Calculated properties

Q: What does r2SCAN+D3(BJ)-ATM give for Hf3ON (R3m) (on the lattice of Hf3CN)?
A: The mean density of states in a window of roughly ±0.2 eV centred on E$_F$ is 0.363 states/eV per atom.

Q: What does optB88-vdW give for Pd5SnSe2 (I4/mmm) (-1.5% biaxial strain in the (001) plane)?
A: The mean density of states in a window of roughly ±0.2 eV centred on E$_F$ is 0.364 states/eV per atom.

Task: estimate the TM result for NiAl$_4$Si (#123).
Answer: mean density of states in a window of roughly ±0.2 eV centred on E$_F$ 0.346 states/eV per atom

Task: estimate the GGA-PBEsol result for Pd$_3$AuSn$_2$ (#164).
Answer: mean density of states in a window of roughly ±0.2 eV centred on E$_F$ 0.361 states/eV per atom, Drude ħω_p (rms average over x, y and z) 5.938 eV, ħω_p,ab 6.357 eV, c-axis Drude plasma frequency 4.995 eV, directionally averaged resistivity–mean free path product 12.31 10⁻¹⁶ Ω m² and ρ$_{0λ}$ within the basal plane 10.87 10⁻¹⁶ Ω m²

Task: estimate the mBEEF result for GeSn9 (R3m) (+3% biaxial strain in the (0001) plane).
Answer: mean density of states in a window of roughly ±0.2 eV centred on E$_F$ 0.089 states/eV per atom

Task: estimate the GGA-PBEsol result for Co3AsTe4 (I-42m).
Answer: mean density of states in a window of roughly ±0.2 eV centred on E$_F$ 0.932 states/eV per atom, spin polarization near the Fermi level -4.20 % and largest on-site spin moment 0.563 μ_B

When unstrained Pd (Fm-3m) is measured, the plasma energy is 5.46 eV (Drude fit by eye to infrared optical constants) and the plasma energy is 6.5 eV (crystalline, Drude fit).
Q: What does optB88-vdW give for face-centered cubic palladium ([111] axis strained uniaxially by -0.8%)?
A: The mean density of states in a window of roughly ±0.2 eV centred on E$_F$ is 2.297 states/eV per atom, the average Fermi velocity is 2.799 10⁵ m/s, the Drude ħω_p (rms average over x, y and z) is 7.112 eV, the ħω_p,ab is 7.027 eV, the c-axis Drude plasma frequency is 7.280 eV and the directionally averaged resistivity–mean free path product is 4.354 10⁻¹⁶ Ω m².

Q: What does GGA-PBEsol give for HfNbCN (#51)?
A: The mean density of states in a window of roughly ±0.2 eV centred on E$_F$ is 0.302 states/eV per atom, the Voigt–Reuss–Hill shear modulus is 158.0 GPa, the E$_{VRH}$ is 399.8 GPa, the ν$_H$ is 0.265, the longitudinal wave speed c$_L$ in a polycrystal is 6.715 km s⁻¹ and the polycrystalline shear wave velocity is 3.798 km s⁻¹.

Task: estimate the TM result for Nb$_2$TaMo$_3$ (#99).
Answer: mean density of states in a window of roughly ±0.2 eV centred on E$_F$ 0.646 states/eV per atom

Task: estimate the GGA-PBEsol result for CaCu$_4$As$_2$ (#166) (+4.5% shear, axes [0001] and [1$\bar{1}$00]).
Answer: mean density of states in a window of roughly ±0.2 eV centred on E$_F$ 0.218 states/eV per atom, strain energy 2.638 meV/atom and shearing stress (τ) 1.184 GPa

Q: What does HSE give for WCo$_4$Al$_3$ (#139)?
A: The mean density of states in a window of roughly ±0.2 eV centred on E$_F$ is 0.236 states/eV per atom, the spin polarization near the Fermi level is 49.59 % and the largest on-site spin moment is 1.115 μ_B.

Task: estimate the LAK result for W2C (P-31m).
Answer: mean density of states in a window of roughly ±0.2 eV centred on E$_F$ 0.545 states/eV per atom

Q: What does DFT-LDA give for CaHg$_2$ (#74)?
A: The mean density of states in a window of roughly ±0.2 eV centred on E$_F$ is 0.483 states/eV per atom.

Q: What does HISS+SOC give for CoNiAl$_5$ (#8)?
A: The mean density of states in a window of roughly ±0.2 eV centred on E$_F$ is 0.289 states/eV per atom.

Task: estimate the optB88-vdW result for Hf$_4$RuCo (#97).
Answer: mean density of states in a window of roughly ±0.2 eV centred on E$_F$ 0.940 states/eV per atom

Task: estimate the SOGGA result for Nb$_2$HfC$_3$ (#71) (lattice fixed to that of Nb$_2$TiC$_3$).
Answer: mean density of states in a window of roughly ±0.2 eV centred on E$_F$ 0.285 states/eV per atom

Q: What does HSE give for Ta2Mo2CN (Pm)?
A: The mean density of states in a window of roughly ±0.2 eV centred on E$_F$ is 0.337 states/eV per atom.

Q: What does MS2 give for LaYSeS (#160)?
A: The mean density of states in a window of roughly ±0.2 eV centred on E$_F$ is 0.433 states/eV per atom and the average Fermi velocity is 4.998 10⁵ m/s.

Q: What does DFT-LDA give for Ti$_3$Ag$_2$Ga (#123)?
A: The mean density of states in a window of roughly ±0.2 eV centred on E$_F$ is 1.016 states/eV per atom.

Q: What does HSE12s give for CaAg$_5$Si (#123) (lattice fixed to that of CaPd$_5$Si)?
A: The mean density of states in a window of roughly ±0.2 eV centred on E$_F$ is 0.308 states/eV per atom.

Q: What does r²SCAN give for AuCuAg (P3m1)?
A: The mean density of states in a window of roughly ±0.2 eV centred on E$_F$ is 0.275 states/eV per atom, the Drude ħω_p (rms average over x, y and z) is 8.188 eV, the ħω_p,ab is 8.304 eV, the c-axis Drude plasma frequency is 7.951 eV, the directionally averaged resistivity–mean free path product is 9.137 10⁻¹⁶ Ω m² and the ρ$_{0λ}$ within the basal plane is 9.013 10⁻¹⁶ Ω m².

Q: What does DFT-LDA give for La$_3$AlO (#221)?
A: The mean density of states in a window of roughly ±0.2 eV centred on E$_F$ is 0.655 states/eV per atom.

Task: estimate the AM05 result for Mg$_2$YCo$_2$ (#139).
Answer: mean density of states in a window of roughly ±0.2 eV centred on E$_F$ 1.108 states/eV per atom, spin polarization near the Fermi level -51.50 % and largest on-site spin moment 0.309 μ_B

Task: estimate the rMS-RPBEl result for CaLaIr (I4mm) (on the lattice of CaLaNi) (remark: doubtful).
Answer: mean density of states in a window of roughly ±0.2 eV centred on E$_F$ 0.637 states/eV per atom and average Fermi velocity 2.299 10⁵ m/s

Task: estimate the GGA-PBEsol result for SrCa$_3$Rh (#221).
Answer: mean density of states in a window of roughly ±0.2 eV centred on E$_F$ 0.858 states/eV per atom, Voigt–Reuss–Hill shear modulus 16.35 GPa, E$_{VRH}$ 41.22 GPa, elastic stiffness coefficient c$_{11}$ 57.92 GPa, elastic stiffness coefficient c$_{12}$ 14.15 GPa and elastic stiffness coefficient c$_{44}$ 13.43 GPa

Q: What does vdW-DF3-opt1 give for ScZrAu6 (P4/mmm) (on the lattice of ScZrRh6)?
A: The mean density of states in a window of roughly ±0.2 eV centred on E$_F$ is 0.867 states/eV per atom.

Q: What does HSE give for IrPdGe$_4$ (#123) (lattice fixed to that of IrNiGe$_4$)?
A: The mean density of states in a window of roughly ±0.2 eV centred on E$_F$ is 0.197 states/eV per atom.

Q: What does r2SCAN+SOC give for IrAg$_7$ (#225) ((001) plane strained biaxially by +3%, remaining dimensions unchanged)?
A: The mean density of states in a window of roughly ±0.2 eV centred on E$_F$ is 0.415 states/eV per atom, the strain energy is 22.44 meV/atom and the average of the two in-plane principal stresses (tension taken as positive) is 6.582 GPa.

Q: What does HSE03 give for NbZn$_2$ (#139)?
A: The mean density of states in a window of roughly ±0.2 eV centred on E$_F$ is 0.277 states/eV per atom, the average Fermi velocity is 7.356 10⁵ m/s, the Voigt–Reuss–Hill shear modulus is 66.22 GPa, the E$_{VRH}$ is 168.7 GPa, the ν$_H$ is 0.274 and the longitudinal wave speed c$_L$ in a polycrystal is 5.150 km s⁻¹.

Task: estimate the DFT-LDA result for HfCd (P4/nmm).
Answer: mean density of states in a window of roughly ±0.2 eV centred on E$_F$ 0.647 states/eV per atom

Q: What does HSE06+D3(BJ) give for 1T-TiTe2 (P-3m1) (+3% shear strain between [1-100] and [11-20])?
A: The mean density of states in a window of roughly ±0.2 eV centred on E$_F$ is 0.319 states/eV per atom, the average Fermi velocity is 5.411 10⁵ m/s, the strain energy is 2.896 meV/atom and the shearing stress (τ) is 1.237 GPa.

Task: estimate the r2SCAN+SOC result for V$_5$Ag (#65).
Answer: mean density of states in a window of roughly ±0.2 eV centred on E$_F$ 0.882 states/eV per atom